compound	space group	case	functional	remark	result	lab value
GeSi	P$\bar{6}$m2	-1% biaxial strain in the (10-10) plane	PET-OMat-S (machine-learned potential)	-	E$_{strained}$ − E$_{unstrained}$ 2.351 meV atom⁻¹; average of the two in-plane principal stresses (tension taken as positive) -1.719 GPa	-
BeCGeTe	I2$_{1}$2$_{1}$2$_{1}$	-	PET-MAD-S 1.6 (machine-learned potential)	-	incompressibility 95 GPa	-
GeSb$_{2}$Sc$_{2}$Te$_{7}$	P3m1	-	DFT-LDA	doubtful: it includes the strain energy of another functional's geometry	E$_{form}$ -0.6 eV per atom	-
LaNiO$_{4}$Sc	I4mm	-	LAK	doubtful: it includes the strain energy of another functional's geometry	E$_{form}$ -2.8 eV per atom	-
AlB$_{5}$N$_{3}$P$_{3}$	Amm2	-	DFT-LDA	-	average DOS within approximately ±0.4 eV of the Fermi level 0.294 states/eV per atom	-
rhombohedral gallium fluoride	-	-	DFT-LDA	-	average volume per atom 11 A^3/atom	volume 11.77 Å³/atom (293 K, diffraction)
O$_{6}$Pb$_{2}$SnTi	Fm$\bar{3}$m	-	MACE-MPA-0 (machine-learned potential)	-	E$_{form}$ -2.0 eV per atom	-
cubic perovskite rubidium zinc fluoride	Pm$\bar{3}$m	-	DFT (PBEsol)	without LO-TO splitting	maximum zone-center phonon frequency (no LO-TO splitting) 378 cm^-1	-